Simulation summary

formula, symmetry, case, theory, atomic volume [Å^3/atom], experimental value
Ni2CuSn, Fm-3m, -2% biaxial strain in the (111) plane, SG4, 12.5, unstrained Ni2CuSn (Fm-3m): volume 13.05 Å³/atom (diffraction)
TcOF₄, "C2/c, #15", -, rVV10, 13.9, TcOF4 (P63/m): volume 15.43 Å³/atom (diffraction)
Ti₂RuNi₂Si₅, "I4mm, #107", "I4mm chemical order, 56% hetero-pairs", r²SCAN, 12.7, -
γ-silicon nitride, -, -0.8% uniaxial deformation along [110], r²SCAN, 8.2, unstrained Si3N4 (P63/m): volume 10.42 Å³/atom (diffraction)